{"compound": "cubic Mn2CuS4", "space_group": "Fd-3m", "method": "r²SCAN", "average volume per atom [A^3/atom]": 17.3}
{"compound": "monoclinic Fe5SiO8", "space_group": "P21/c", "method": "r2SCAN+U", "bulk modulus B [GPa]": 176}
{"compound": "calcium titanate-type Al2MgO4", "method": "r²SCAN", "average volume per atom [A^3/atom]": 8.5, "measured": "Al2MgO4 (Fd-3m): volume 9.87 Å³/atom (diffraction)"}
{"compound": "rhombohedral FeMn2SbO6", "space_group": "R3", "method": "r2SCAN+U", "E_f [eV atom⁻¹]": -1.87}